Calculated properties

Calculations on TaTi4S7Se3 (space group P3m1) (in the TaSn4S7Se3 lattice) with vdW-DF yield a calculated band-gap energy of 0.00 eV.

Calculations on Sr2IrPtGa4 (space group Amm2) (biaxially strained by -1.5% in the (001) plane) with PBEsol yield a calculated band-gap energy of 0.00 eV.

Calculations on NbPt3 (space group I4/mmm) (biaxially strained by +1.2% in the (001) plane) with CHGNet 0.3.0 (machine-learned potential) yield a strain energy of 1.113 meV per atom and a ⟨σ∥⟩ (tension positive) of 0.943 GPa.

Calculations on CdRuNi2C (space group P4/mmm) (ε_[100] = +3%, uniaxial) with MACE-MPA-0 (machine-learned potential) yield a mean atomic volume of 12.4 Å3/atom.

With PET-OMat-S (machine-learned potential), we obtain for RuCo2Ni2Al5 (space group R3m) a lowest q = 0 optical phonon frequency ν_opt (minus sign if imaginary) of 114.4 cm^-1.

Calculations on In6TeSe2S3 (space group P3m1) (ε_[11-20] = -1%, uniaxial) with r2SCAN+D3(BJ) yield a strain energy of 0.597 meV per atom and an axial stress under uniaxial loading (tensile positive) of -0.644 GPa.

With LDA, we obtain for ScNi5 (space group P6/mmm) (+4.5% shear strain between [1-100] and [11-20]) a net magnetic moment μ of 0.24 μB per atom.

With PBEsol, we obtain for Ta4Mo3 (space group C2/m) ((001) plane strained biaxially by +1%, remaining dimensions unchanged) a density of states within about 0.2 eV of the Fermi energy of 0.708 states/eV per atom, a strain energy of 5.249 meV per atom and a ⟨σ∥⟩ (tension positive) of 5.204 GPa.

With PBEsol, we obtain for BaRhO6Br (space group P312) a calculated minimum direct band gap of 0.590 eV.

With MACE-MPA-0 (machine-learned potential), we obtain for SrPbSn2O6 (space group I-42m) a mean atomic volume of 13.8 Å3/atom.

Calculations on La4Rh4AlIn (space group C2/m) with SevenNet-l3i5 (machine-learned potential) yield a lowest q = 0 optical phonon frequency ν_opt (minus sign if imaginary) of 40.50 cm^-1.

Calculations on paramelaconite (Cu4O3) with r2SCAN yield a mean atomic volume of 11.8 Å3/atom. When it is measured, the volume is 12.09 Å³/atom (diffraction).

Calculations on Mn2PdAl3 (space group P4/mmm) (no spin) with PBEsol yield a mean atomic volume of 12.6 Å3/atom.

With r2SCAN, we obtain for CsMgZn3As3 (space group Pmm2) (in the CsCdZn3As3 lattice) a strong-absorption edge at α = 10 × 10⁴ cm⁻¹ of 2.262 eV, a R(589 nm) of 34.13 %, an index of refraction at 589 nm of 3.781, a 589 nm extinction coefficient of 0.325, an index of refraction at 193 nm of 0.977 and a 193 nm extinction coefficient of 2.105.

With PBEsol, we obtain for Cr7Pb (space group I4/mmm) (in the Cr7Ga lattice) (remark: doubtful) an avg. NN distance rNN of 2.427 Å and an average distance from the Pb site to its 14 nearest neighbors of 2.689 Å.

With vdW-DF2, we obtain for Cd4ZnS5 (space group R3m) (biaxially strained by +0.8% in the (0001) plane) an effective mass of electrons of 0.13 m_0.

With revTPSS, we obtain for RaSnCl6 (space group R-3) a mean atomic volume of 27.7 Å3/atom.

Calculations on PbCdTe2 (space group R3m) with r2SCAN yield an effective mass of electrons of 0.43 m_0.

Calculations on KGaTe2 (space group Cccm) with HSE06 yield a mean atomic volume of 37.2 Å3/atom.

Calculations on YTiPt6 (space group P4/mmm) (shear strain of +1.12% between the [110] and [001] directions) with MACE-MPA-0 (machine-learned potential) yield a strain energy of 0.658 meV per atom and a shearing stress of 1.137 GPa.

Calculations on HgS (space group P6_3/mmc) with HSEsol yield a calculated band-gap energy of 0.33 eV. Measurements on HgS (red HgS, P3121) find a band gap of 2.1 eV.

With rVV10, we obtain for CoRu2Sb (space group Fm-3m) (biaxially strained by +3% in the (111) plane) a mean atomic volume of 15.6 Å3/atom.

With SevenNet-0 (machine-learned potential), we obtain for V2Fe2Co3 (space group R3m) an elastic stiffness coefficient c44 of 42.22 GPa, a Poisson's ratio (Voigt–Reuss–Hill average) of 0.398, a longitudinal wave speed cL in a polycrystal of 5.938 km s⁻¹, an aggregate shear-wave velocity VS of 2.446 km s⁻¹ and a Debye temperature from elastic wave velocities of 362.8 K.

With LDA, we obtain for NaLiZnO2 (space group P3m1) (-3.6% uniaxial strain along [0001], other dimensions held) a hole effective mass (harmonic mean over directions) of 1.120 m_0, a strain energy of 6.989 meV per atom and an axial stress under uniaxial loading (tensile positive) of -5.413 GPa.

Calculations on KAuF4 (space group P4/mmm) with LDA yield a mean atomic volume of 18.1 Å3/atom. In the lab, KAuF4 (I4/mcm) shows a volume of 17.01 Å³/atom (diffraction).

Calculations on tetragonal Sr2NiWO6 (ε_[001] = -1%, uniaxial) with CHGNet 0.3.0 (machine-learned potential) yield a mean atomic volume of 12.8 Å3/atom. Experimentally, unstrained Sr2NiWO6 (I4/m) has a volume of 12.22 Å³/atom (diffraction).

With HSE06, we obtain for Ti2RuNi2Si5 (space group P4/mmm) a density of states within about 0.2 eV of the Fermi energy of 0.348 states/eV per atom.

With HSE06, we obtain for Nb2Au (space group C2/m) a mean atomic volume of 17.7 Å3/atom.

Calculations on CH7N7O4 (space group Pc) (biaxially strained by -2% in the (001) plane) with r2SCAN+D3(BJ) (remark: doubtful) yield an effective mass of electrons of 5.93 m_0.

With r2SCAN, we obtain for Zr3Co2Sn3 (space group P-62m) a crystal density of 8.167 g cm⁻³, an avg. NN distance rNN of 2.745 Å, a lattice constant a of 7.207 Å, a length of lattice vector c of 3.380 Å and an average distance from the Sn site to its 12 nearest neighbors of 3.065 Å.

With HSE06, we obtain for SrCaSnPbTe4 (space group P2/m) a lattice constant a of 7.961 Å, a unit-cell edge length b of 4.593 Å, a length of lattice vector c of 8.002 Å, a crystal density of 5.797 g cm⁻³, an avg. NN distance rNN of 3.227 Å and an interaxial angle β in the conventional cell of 109.3 degrees.

Calculations on C10H6O6 (space group C2/c) (at 1.5 gigapascals) with r2SCAN+rVV10 yield an effective mass of electrons of 2.60 m_0.